Compound	Symmetry	Method	Result	experiment
AsCaMgSbSr	Cmc2_1	PET-OMAD-S (machine-learned potential)	shear modulus (Hill average) 24.75 GPa; Young's modulus (Hill average) 61.02 GPa; Poisson's ratio (Hill average) 0.233; longitudinal speed of sound in a polycrystal 4.200 km/s; transverse speed of sound in a polycrystal 2.478 km/s; elastic Debye temperature 266.9 K	-
AsCdGaSe	R3m	DFT (PBEsol)	shear modulus (Hill average) 26.71 GPa; Young's modulus (Hill average) 69.78 GPa; elastic constant C11 96.95 GPa; elastic constant C12 38.53 GPa; elastic constant C13 37.69 GPa; elastic constant C33 119.9 GPa	-
CaGeK2O4	I-4	SevenNet-l3i5 (machine-learned potential)	shear modulus (Hill average) 14.61 GPa; Young's modulus (Hill average) 39.31 GPa; elastic constant C11 85.22 GPa; elastic constant C12 27.80 GPa; elastic constant C13 39.22 GPa; elastic constant C33 37.90 GPa	-
Rb2BaSrSb2	P-4m2	SevenNet-l3i5 (machine-learned potential)	shear modulus (Hill average) 5.16 GPa; Young's modulus (Hill average) 13.99 GPa; elastic constant C11 22.77 GPa; elastic constant C12 15.45 GPa; elastic constant C13 10.61 GPa; elastic constant C33 27.53 GPa	-
rocksalt BaO	-	PET-OMAD-S (machine-learned potential)	shear modulus (Hill average) 38.11 GPa; Young's modulus (Hill average) 97.32 GPa; elastic constant C11 132.6 GPa; elastic constant C12 42.68 GPa; elastic constant C44 34.13 GPa; highest zone-centre vibration of the computed cell 166.1 cm⁻¹	shear modulus = 36.79 GPa (rock salt, 296 K, adiabatic, Hill average of single-crystal constants, ultrasonic pulse), C11 = 125.7 GPa (single crystal, 293 K, ultrasonic), C12 = 50 GPa, C44 = 33.7 GPa (experimental value quoted from Madelung's handbook)
CsNa2	P6_3/mmc	PET-OMAD-S (machine-learned potential)	shear modulus (Hill average) 2.26 GPa; Young's modulus (Hill average) 5.75 GPa; elastic constant C11 7.40 GPa; elastic constant C12 3.80 GPa; elastic constant C13 1.07 GPa; elastic constant C33 11.12 GPa	-
chalcopyrite Sb2SiZn	-	PET-OMAD-S (machine-learned potential)	shear modulus (Hill average) 30.47 GPa; Young's modulus (Hill average) 76.41 GPa; elastic constant C11 79.24 GPa; elastic constant C12 37.82 GPa; elastic constant C13 38.38 GPa; elastic constant C33 78.15 GPa	-
AlGa2InSb4	Amm2	DFT (PBEsol)	shear modulus (Hill average) 26.03 GPa; Young's modulus (Hill average) 66.28 GPa; Poisson's ratio (Hill average) 0.273; Vickers hardness (empirical estimate) 3.930 GPa; longitudinal speed of sound in a polycrystal 3.973 km/s; transverse speed of sound in a polycrystal 2.219 km/s	-